DFT results

At the BEEF-vdW level, Aurivillius-phase SrBi2Nb2O9 (No. 36) shows a unit-cell parameter a of 25.349 angstrom, a unit cell dimension b of 5.655 angstrom and a cell length c of 5.708 angstrom. Experimentally, it has a = 25, b = 5.506, c = 5.506 Å (diffraction, on the paper's own axes).
At the PBE level, monoclinic Tl2TeI6 (No. 14) shows a unit-cell parameter a of 8.004 angstrom, a unit cell dimension b of 8.807 angstrom, a cell length c of 13.809 angstrom and a ∠(a, c) of 124.63 °. As measured, Tl2TeI6 (P21/c) has a = 7.765, b = 8.174, c = 13.756 Å (X-ray powder diffraction, on the paper's own axes).
At the LAK level, rock-salt NbC (Fm-3m) shows a TO phonon frequency at Γ of 502 cm^-1. Experimentally, it has a zone-centre TO phonon of 17 THz, or 567 cm⁻¹ (zone-centre optical mode, TO and LO not distinguished).
According to HSE06, orthorhombic Sr2Bi2O5 (No. 62) has a volume per atom of 19 Å³/atom.
According to B3LYP, tetragonal ThOS (No. 129) has a unit-cell parameter a of 4.006 angstrom and a cell length c of 6.857 angstrom. As measured, ThOS (P4/nmm) has a = 3.96, c = 6.75 Å (tetragonal).
At the PBE0 level, tetragonal BaMoO4 (remark: the highest of several in any direction) shows a LO phonon frequency at Γ of 936 cm^-1.
At the LDA level, pyrite-type NiSe2 shows a magnetic moment per atom of 0.0 Bohr magnetons per atom.
At the PBEsol, at 300 K with vibrations, on the crystal relaxed again in that level, ZrSiS (P4/nmm) shows a volume per atom of 17 Å³/atom. Measurements on it find a volume of 16.86 Å³/atom (diffraction).
At the rVV10 level, rock-salt AgBr (No. 225) shows a TO phonon frequency at Γ of 84.0 cm^-1. In experiments on it, the zone-centre TO phonon is 79.6 cm⁻¹ (rock-salt).
According to rev-vdW-DF2, L12 LuPt3 (Pm-3m) has a volume per atom of 17 Å³/atom. In experiments on it, the volume is 16.33 Å³/atom (diffraction).
According to HISS, half-Heusler MnNiSb (No. 216) (using the r²SCAN-relaxed structure) has a calculated band gap E_g of 0.0 eV. In the lab, it shows a band gap of 0 eV (C1_b half-Heusler, metallic, no gap).
According to PBE+D3, Ba3V2O8 (R-3m) (remark: without LO-TO splitting) has a maximum zone-center phonon frequency (no LO-TO splitting) of 850 cm^-1.
At the DD-r²SCANH with spin-orbit coupling level, wurtzite-derived Zn2PN3 (using the r²SCAN-relaxed structure) shows a calculated band gap E_g of 4.8 eV. As measured, it has an optical gap of 3.7 eV (at an unstated temperature, by diffuse reflectance spectroscopy, on a powder).
At the B3LYP level, KEuGeS4 (P21) shows a calculated band gap E_g of 1.2 eV. When it is measured, the band gap is 1.71 eV (monoclinic).
According to G0W0@r²SCAN, α-MoO3 (Pnma) (on the r2SCAN+rVV10 structure) has a calculated lowest direct bandgap of 4.60 eV. Experiment gives MoO3 (orthorhombic alpha-MoO3, Pnma) a smallest direct gap of 3.2 eV (nanostructure, diffuse reflectance spectroscopy).
At the HSE06+D3 level, wolframite-type MgWO4 (remark: of the electrons alone, at long wavelengths) shows an optical refractive index of 1.98 and a birefringence Δn of 0.182. When it is measured, the refractive index is 2.2027 (at 633 nm, greatest principal value, prism coupler).
According to LDA, orthorhombic Ca10Ge16B6O51 (No. 32) has a calculated band gap E_g of 3.3 eV.
According to HSE06, B1 YN has a volume per atom of 15 Å³/atom. When it is measured, the volume is 14.65 Å³/atom (diffraction).
According to r²SCAN+rVV10, antifluorite Na2Se (No. 225) has a ΔE_f of -1.3 eV atom⁻¹. Measurements on it find a formation enthalpy of -82 kcal/mol (CaF2 type, 298 K).
At the PBE0 level, orthorhombic Sr2(VO)3(SeO3)5 (No. 62) shows a calculated lowest direct bandgap of 4.86 eV.
According to rev-vdW-DF2, rhombohedral Ni3TeO6 (No. 146) has a spin magnetic moment of Ni of 1.47 μ_B. When it is measured, the ordered moment is 1.93 μB (for Ni, 1.5 K, neutron powder diffraction).
According to optB88-vdW, KV2O4(IO3)3 (Ima2) has a unit-cell parameter a of 13.875 angstrom, a unit cell dimension b of 10.252 angstrom and a cell length c of 7.950 angstrom. Experimentally, it has a = 14.136, b = 10.201, c = 8.064 Å (293 K, diffraction, on the paper's own axes).
At the r²SCAN level, NbMn2 (P63/mmc) (remark: in its own antiferromagnetic order) shows a magnetic moment per atom of 0.0 Bohr magnetons per atom.
According to B3LYP, orthorhombic Ba2GdInTe5 (No. 36) has a unit-cell parameter a of 4.639 angstrom, a unit cell dimension b of 21.118 angstrom and a cell length c of 14.620 angstrom. In the lab, Ba2GdInTe5 (Cmc21) shows a = 4.501, b = 20.064, c = 14.078 Å (153 K, diffraction, on the paper's own axes).